| Compound | Space group | System | observed | Theory | Calculated E_gap [eV] |
|---|---|---|---|---|---|
| CrInTe4 | P2/m | on the lattice of CrAuTe4 | - | GGA-PBEsol | 0.0 |
| Sr2Au3ZnGa4 | P-4m2 | - | - | HSE06 hybrid DFT | 0.0 |
| CsBrF2 | R-3m | on the lattice of RbBrF2 | - | GGA-PBEsol | 3.0 |
| Cd2Hg2S3Se | Pm | -0.75% biaxial strain in the (010) plane | - | PBEsol0 | 1.5 |
| BeCu₂PbS₄ (beryllium copper lead sulfide) | No. 121 | - | - | GGA-PBEsol | 0.0 |
| In₂AlGaTe₄ (indium aluminum gallium telluride) | No. 8 | - | - | LDA (VWN) | 0.0 |
| Pd₃InSn₂ intermetallic | No. 191 | P6/mmm order with 60% unlike pairs | - | GGA-PBEsol | 0.0 |
| orthorhombic lead chloride | - | +0.75% shear strain between [010] and [100] | PbCl2 (Pnma): band gap = 4.86 eV (probably a direct gap, at an unstated temperature, from optical spectra, on microcrystals embedded in NaCl) | GLLB-SC | 6.3 |